First-principles data

## hcp Ru [P6₃/mmc]
PET-OMAD-S (machine-learned potential) results
Voigt–Reuss–Hill shear modulus: 191.7 GPa
Young's modulus E in the Hill approximation: 480.9 GPa
elastic stiffness c11: 583.2 GPa
elastic stiffness c12: 177.1 GPa
elastic stiffness c13: 194.7 GPa
elastic stiffness c33: 635.9 GPa
experimental value: shear modulus = 176 GPa, Young's modulus = 413.7 GPa (polycrystal, 293 K), C11 = 576.3 GPa (hexagonal, single crystal, 293 K, ultrasonic), C12 = 187.2 GPa, C13 = 168.2 GPa (hcp, single crystal, 298 K), C33 = 624.2 GPa (hcp, single crystal, 298 K, adiabatic)

## MnI₂ [C2/m], uniaxially strained by +2.4% along [010]
rev-vdW-DF2 results
remark: doubtful
effective mass of electrons: 1.47 m_e

## GaAlN₂ [P6̄m2]
MACE-MPA-0 (machine-learned potential) results
remark: without LO-TO splitting
maximum zone-center phonon frequency (no LO-TO splitting): 615 cm^-1

## Mg2SSe [R-3m]
GGA-PBE results
enthalpy of formation: -1.32 eV atom⁻¹